| Crystal | Symmetry | Case | Functional | Remark | K0 [GPa] | experiment |
|---|---|---|---|---|---|---|
| YAB (YAl3(BO3)4) | R32, #155 | - | PBE0 | - | 204 | - |
| rock-salt PbSe | Fm-3m | - | SCAN | - | 53 | bulk modulus = 54.1 GPa |
| karrooite (MgTi2O5) | - | - | RPBE | - | 149 | bulk modulus = 165 GPa (karrooite, pseudobrookite type, ordered cations, isothermal, K' fixed at 4, high-pressure X-ray diffraction) |
| NbFeSb half-Heusler | - | - | vdW-DF2 | - | 133 | - |
| SrIn2As2 | P63/mmc | - | r2SCAN | - | 50 | - |
| rock-salt CaO | Fm-3m | on the r2SCAN structure | AFQMC, under hydrostatic pressure | in a supercell of 8 atoms, carried to the infinite crystal by the RPA | 114 | bulk modulus = 112 GPa (298 K, isothermal) |
| hexagonal Ti2GaN | P63/mmc, #194 | - | r2SCANh | - | 179 | bulk modulus = 189 GPa (powder, synchrotron XRD in a diamond anvil cell to 50 GPa) |
| B2 NiAl | - | - | HSE06 | - | 172 | bulk modulus = 166 GPa |
| orthorhombic PbFeO(BO3) | Pnma, #62 | - | LAK | - | 78 | - |
| orthorhombic CeRhAs | Pnma, #62 | - | r2SCAN+D4, Reuss's bound, as under hydrostatic pressure | - | 94 | bulk modulus = 70 GPa (250 K, synchrotron powder XRD in a diamond anvil cell to 2.5 GPa) |
| β-K2SO4-type Tl2SeO4 | - | - | optB88-vdW | - | 29 | - |
| monoclinic LaPO4 | - | - | LAK | - | 116 | bulk modulus = 99 GPa (monazite) |